{"formula": "tetragonal NbZr2CN2", "sg": "I4mm, tetragonal", "xc": "optB88-vdW", "density of states within about 0.2 eV of the Fermi energy [states/eV per atom]": 0.327}
{"formula": "cubic RhNiP", "sg": "F-43m, cubic", "xc": "r2SCAN meta-GGA", "density of states within about 0.2 eV of the Fermi energy [states/eV per atom]": 0.514, "mean Fermi speed [10⁵ m/s]": 4.620, "free-carrier plasma energy averaged over all directions [eV]": 5.605, "⟨ρλ⟩ (orientational average) [10⁻¹⁶ Ω m²]": 10.54}
{"formula": "orthorhombic Nb5Ag", "sg": "Cmmm, orthorhombic", "xc": "WC", "density of states within about 0.2 eV of the Fermi energy [states/eV per atom]": 0.982}
{"formula": "monoclinic Ca4Cu3AuGa2", "sg": "Cm, monoclinic", "case": "under biaxial strain of -1% in the (001) plane", "xc": "rev-vdW-DF2", "density of states within about 0.2 eV of the Fermi energy [states/eV per atom]": 0.516}
{"formula": "SrCuO2", "sg": "Cmcm", "case": "+3.6% shear strain between [010] and [001]", "xc": "HSE06 hybrid DFT", "density of states within about 0.2 eV of the Fermi energy [states/eV per atom]": 0.129, "E(ε) − E(0) [meV per atom]": 4.575, "shearing stress [GPa]": 2.842}
{"formula": "orthorhombic SrPtSb2", "sg": "Cmmm, orthorhombic", "xc": "r2SCAN meta-GGA", "density of states within about 0.2 eV of the Fermi energy [states/eV per atom]": 0.163}
{"formula": "cubic Ti3AlC", "sg": "Pm-3m, cubic", "xc": "HSEsol", "density of states within about 0.2 eV of the Fermi energy [states/eV per atom]": 0.413}
{"formula": "orthorhombic TaPt2", "sg": "Immm, orthorhombic", "xc": "HSEsol", "density of states within about 0.2 eV of the Fermi energy [states/eV per atom]": 0.402, "mean Fermi speed [10⁵ m/s]": 7.714}
{"formula": "Ag2ZnIn", "sg": "R3m", "xc": "rMS-RPBEl", "density of states within about 0.2 eV of the Fermi energy [states/eV per atom]": 0.323, "mean Fermi speed [10⁵ m/s]": 11.01}
{"formula": "rhombohedral SrAu2Al", "sg": "R-3m, rhombohedral", "case": "in the SrPt2Al lattice", "xc": "optB88-vdW", "density of states within about 0.2 eV of the Fermi energy [states/eV per atom]": 0.526, "mean Fermi speed [10⁵ m/s]": 6.948}
{"formula": "B1 gallium(III) phosphide", "xc": "DFT (PBEsol)", "density of states within about 0.2 eV of the Fermi energy [states/eV per atom]": 0.528, "mean Fermi speed [10⁵ m/s]": 8.383}
{"formula": "tetragonal BaCa2LaAu", "sg": "P4/mmm, tetragonal", "xc": "MS-B86bl", "density of states within about 0.2 eV of the Fermi energy [states/eV per atom]": 1.046}
{"formula": "tetragonal Hf2NbSb", "sg": "P4/mmm, tetragonal", "xc": "HSE12s", "density of states within about 0.2 eV of the Fermi energy [states/eV per atom]": 0.517, "mean Fermi speed [10⁵ m/s]": 4.976}
{"formula": "α-Sn", "sg": "Fd-3m", "case": "-1% biaxial strain in the (111) plane", "xc": "HSE06 hybrid DFT", "density of states within about 0.2 eV of the Fermi energy [states/eV per atom]": 0.008}
{"formula": "tetragonal Pd2AuIn", "sg": "P4/mmm, tetragonal", "xc": "LDA (VWN)", "density of states within about 0.2 eV of the Fermi energy [states/eV per atom]": 0.173, "mean Fermi speed [10⁵ m/s]": 6.271}
{"formula": "Al3BAs3Sb", "sg": "P3m1", "case": "on the lattice of Al3BP3Sb", "xc": "r2SCAN meta-GGA", "density of states within about 0.2 eV of the Fermi energy [states/eV per atom]": 0.105}
{"formula": "SrCaCu2Ga2", "sg": "P-3m1", "xc": "vdW-DF3-opt1", "density of states within about 0.2 eV of the Fermi energy [states/eV per atom]": 0.720}
{"formula": "cubic ScIrCoAl", "sg": "F-43m, cubic", "xc": "optB86b-vdW+SOC", "density of states within about 0.2 eV of the Fermi energy [states/eV per atom]": 0.204}
{"formula": "hexagonal Ta2GeB", "sg": "P63/mmc, hexagonal", "xc": "DFT (PBEsol)", "density of states within about 0.2 eV of the Fermi energy [states/eV per atom]": 0.468, "G_Hill [GPa]": 86.85, "Young's modulus (Voigt–Reuss–Hill average) [GPa]": 228.7, "C11 [GPa]": 262.8, "C12 [GPa]": 184.3, "C13 [GPa]": 160.9}
{"formula": "tetragonal ZrAlZn", "sg": "I4mm, tetragonal", "xc": "DFT (PBEsol)", "density of states within about 0.2 eV of the Fermi energy [states/eV per atom]": 0.580, "mean Fermi speed [10⁵ m/s]": 4.651, "G_Hill [GPa]": 37.98, "Young's modulus (Voigt–Reuss–Hill average) [GPa]": 101.6, "C11 [GPa]": 150.6, "C12 [GPa]": 83.67}
{"formula": "hexagonal MnCoGe", "sg": "P63/mmc", "case": "+2.4% biaxial strain in the (10-10) plane, other dimensions held", "xc": "AM05", "density of states within about 0.2 eV of the Fermi energy [states/eV per atom]": 0.902, "spin polarization near E_F [%]": -28.07, "largest atomic spin magnetic moment [μB]": 3.126, "experiment": "MnCoGe (hexagonal Ni2In-type, P63/mmc): ordered moment = 2.4 μB (for Mn, NMR)"}
{"formula": "monoclinic TaWRu4Ag2", "sg": "C2/m, monoclinic", "xc": "r2SCAN meta-GGA", "density of states within about 0.2 eV of the Fermi energy [states/eV per atom]": 0.758}
{"formula": "orthorhombic W2VSi6", "sg": "Fmmm, orthorhombic", "xc": "DFT (PBEsol)", "density of states within about 0.2 eV of the Fermi energy [states/eV per atom]": 0.314, "G_Hill [GPa]": 173.6, "Young's modulus (Voigt–Reuss–Hill average) [GPa]": 410.8, "VRH Poisson's ratio": 0.184, "polycrystalline longitudinal sound velocity [km s⁻¹]": 7.361, "polycrystalline transverse sound velocity [km s⁻¹]": 4.583}
{"formula": "orthorhombic nickel titanium", "sg": "Pmma, orthorhombic", "case": "in the TiPd lattice", "xc": "HISS", "density of states within about 0.2 eV of the Fermi energy [states/eV per atom]": 0.638, "mean Fermi speed [10⁵ m/s]": 2.852}